When substitutional cadmium on the aluminum site in orthorhombic Al2 As1 In2 P3 (Cmm2) (1 out of 8) is calculated with HSE06, the calculated widest DOS gap near the Fermi level EF is 1.895 eV and the calculated E_LUMO − E_HOMO is 0.000 eV. When Zn substituting for In in a sheet of InGaTe2 (1 in 9) is calculated with HISS, the calculated widest DOS gap near the Fermi level EF is 1.597 eV and the maximum local spin moment is 0.104 μB. When neutral oxygen in an interstitial position in cubic Ag1 Cl6 Fr2 Sb1 (Fm-3m) (30-atom supercell) is calculated with DD-r2SCANH, the calculated widest DOS gap near the Fermi level EF is 2.865 eV, the calculated E_LUMO − E_HOMO is 2.865 eV, the total spin magnetic moment of the cell is 2 μB and the maximum local spin moment is 1.761 μB. We ran HLE17 on substitutional sulfur on the selenium site in rhombohedral As4 Ga4 Hg1 Se1 (R3m) (1 out of 4) and found that its calculated widest DOS gap near the Fermi level EF is 0.328 eV and its calculated E_LUMO − E_HOMO is 0.328 eV. We ran HSE06 on neutral fluorine in an interstitial position in monoclinic Hf1 S6 Se2 Sn3 (C2/m) (24-atom supercell) and found that its calculated widest DOS gap near the Fermi level EF is 0.967 eV and its calculated E_LUMO − E_HOMO is 0.000 eV. We ran HSE06 on a neutral native tellurium interstitial in orthorhombic S1 Te3 Zn4 (Amm2) (32-atom supercell) and found that its calculated widest DOS gap near the Fermi level EF is 1.893 eV and its calculated E_LUMO − E_HOMO is 1.893 eV. We ran HISS on a neutral Li interstitial in Cs3MnH5 (I4/mcm) (36-atom cell) and found that its calculated widest DOS gap near the Fermi level EF is 3.091 eV, its calculated E_LUMO − E_HOMO is 0.445 eV, its total spin magnetic moment of the cell is 19 μB and its maximum local spin moment is 3.818 μB. We ran optPBE-vdW on a neutral O vacancy (5-fold site) in Ba2LuBiO6 (C2/m) (30-atom cell) (remark: doubtful: the cell, or its vacuum, may be too small for this result) and found that its calculated widest DOS gap near the Fermi level EF is 1.336 eV and its calculated E_LUMO − E_HOMO is 1.336 eV. When orthorhombic O1 Si1 Sr3 (Pnma) is calculated with HSE06, the calculated widest DOS gap near the Fermi level EF is 0.757 eV and the calculated E_LUMO − E_HOMO is 0.757 eV. In the lab, O1 Si1 Sr3 (Pnma) shows an optical gap of 0.84 eV (from a Tauc plot for a direct gap, at room temperature, by diffuse reflectance, on a pressed powder). We ran r2SCAN0 on Cu substituting for Fe in Li2FeBr4 (Cmmm) (1 in 4) and found that its calculated widest DOS gap near the Fermi level EF is 2.713 eV, its calculated E_LUMO − E_HOMO is 2.295 eV, its total spin magnetic moment of the cell is 13 μB and its maximum local spin moment is 3.726 μB. When substitutional sulfur on the arsenic site (site 6 of 6) in triclinic Al1 As2 B1 (P1) (1 out of 24) is calculated with HSEsol, the calculated widest DOS gap near the Fermi level EF is 0.583 eV, the calculated E_LUMO − E_HOMO is 0.552 eV, the total spin magnetic moment of the cell is 1 μB and the maximum local spin moment is 0.292 μB. We ran PBEsol on a neutral vacant oxygen site (site 1 of 7) in triclinic O7 Sr2 V2 (P-1) (44-atom supercell) (remark: doubtful) and found that its calculated widest DOS gap near the Fermi level EF is 2.670 eV. When triclinic Br1 Cl3 Cu1 Fe1 (P1) is calculated with HSEsol, the calculated widest DOS gap near the Fermi level EF is 2.186 eV, the calculated E_LUMO − E_HOMO is 2.186 eV and the maximum local spin moment is 3.947 μB. We ran HSE06 on a neutral vacant fluorine site in cubic F6 Fr2 Ga1 Rb1 (Fm-3m) (30-atom supercell) and found that its calculated widest DOS gap near the Fermi level EF is 5.046 eV, its calculated E_LUMO − E_HOMO is 1.527 eV, its total spin magnetic moment of the cell is 1 μB and its maximum local spin moment is 0.135 μB. We ran HSE06 on tetragonal Cd1 S1 Se2 Zn2 (I-4m2) and found that its calculated widest DOS gap near the Fermi level EF is 2.140 eV and its calculated E_LUMO − E_HOMO is 2.140 eV. When substitutional oxygen on the phosphorus site (next to 3 Ca and 4 Zn) in triclinic Ca2 P3 Zn2 (P-1) (1 out of 12) is calculated with HSE06 (remark: doubtful: a missing or small moment may come from starting with too little spin, or none), the calculated widest DOS gap near the Fermi level EF is 0.334 eV, the calculated E_LUMO − E_HOMO is 0.000 eV, the total spin magnetic moment of the cell is 0.000 μB and the maximum local spin moment is 0.000 μB. When a neutral vacant hydrogen site in rhombohedral As1 Ca1 H1 Zn1 (R-3m) (56-atom supercell) is calculated with RS-DDH, the calculated widest DOS gap near the Fermi level EF is 0.690 eV, the calculated E_LUMO − E_HOMO is 0.690 eV, the total spin magnetic moment of the cell is 1 μB and the maximum local spin moment is 0.100 μB. When Ga4Al4ON7 (R3m) (middle pair) is calculated with HSE06, the calculated widest DOS gap near the Fermi level EF is 2.857 eV and the calculated E_LUMO − E_HOMO is 0.000 eV. We ran HSE06 on substitutional aluminum on the boron site in rhombohedral B2 Mn1 O6 Ti1 (R-3) (Al doping level: 7.14%) and found that its calculated widest DOS gap near the Fermi level EF is 3.402 eV, its calculated E_LUMO − E_HOMO is 3.402 eV, its total spin magnetic moment of the cell is 35 μB and its maximum local spin moment is 4.482 μB. We ran HSE06 on monoclinic Al1 As2 Ga2 Sb1 (Pm) and found that its calculated widest DOS gap near the Fermi level EF is 1.082 eV and its calculated E_LUMO − E_HOMO is 1.082 eV. We ran HSE06 on substitutional antimony on the arsenic site in skutterudite IrAs3 (1 out of 24) and found that its calculated widest DOS gap near the Fermi level EF is 0.751 eV and its calculated E_LUMO − E_HOMO is 0.751 eV. When substitutional indium on the strontium site (5-fold site) in orthorhombic O7 Sn2 Sr3 (Cmcm) (1 out of 6) is calculated with r2SCAN+D3(BJ)-ATM, the calculated widest DOS gap near the Fermi level EF is 1.800 eV and the calculated E_LUMO − E_HOMO is 0.000 eV. We ran HSE06 on substitutional selenium on the arsenic site in orthorhombic As2 Ga5 In1 P4 (C222) (1 out of 4) and found that its calculated widest DOS gap near the Fermi level EF is 1.621 eV and its calculated E_LUMO − E_HOMO is 0.000 eV. We ran AM05 on substitutional cadmium on the zinc site in monoclinic Au2 F8 Zn1 (P21/c) (1 out of 4) and found that its calculated widest DOS gap near the Fermi level EF is 1.588 eV and its calculated E_LUMO − E_HOMO is 1.588 eV. When wolframite-type InVO4 (P2/c) is calculated with rev-vdW-DF2+U, the calculated widest DOS gap near the Fermi level EF is 2.069 eV and the calculated E_LUMO − E_HOMO is 2.069 eV. When tetragonal Be1 Ge1 Na2 Se4 (I-4) is calculated with HSE06, the calculated widest DOS gap near the Fermi level EF is 2.950 eV and the calculated E_LUMO − E_HOMO is 2.950 eV. When substitutional palladium on the tantalum site in M-YTaO4 (C2/c) (1 out of 4) is calculated with PBEsol, the calculated widest DOS gap near the Fermi level EF is 1.520 eV and the calculated E_LUMO − E_HOMO is 0.168 eV. As measured, undoped YTaO4 (C2/c) has an optical gap of 5.0 eV (single crystal, absorption edge from Tauc plots of polarized transmittance). We ran TASK on CsAlTe2 (C2/c) and found that its calculated widest DOS gap near the Fermi level EF is 3.620 eV and its calculated E_LUMO − E_HOMO is 3.620 eV. When substitutional lead on the gold site in tetragonal Au1 Cl1 (I41/amd) (1 out of 16) is calculated with r2SCAN, the calculated widest DOS gap near the Fermi level EF is 1.422 eV and the calculated E_LUMO − E_HOMO is 0.000 eV. We ran LMBJ on a neutral vacant ruthenium site in rhombohedral H6 Li4 Ru1 (R-3c) (44-atom supercell) and found that its calculated widest DOS gap near the Fermi level EF is 3.373 eV and its calculated E_LUMO − E_HOMO is 0.000 eV. When monoclinic Ge3 Si11 (Cm) is calculated with B3LYP, the calculated widest DOS gap near the Fermi level EF is 1.765 eV and the calculated E_LUMO − E_HOMO is 1.765 eV. When Mg3Cd3Se4Te2 (P3m1) is calculated with r2SCAN, the calculated widest DOS gap near the Fermi level EF is 1.062 eV and the calculated E_LUMO − E_HOMO is 1.062 eV.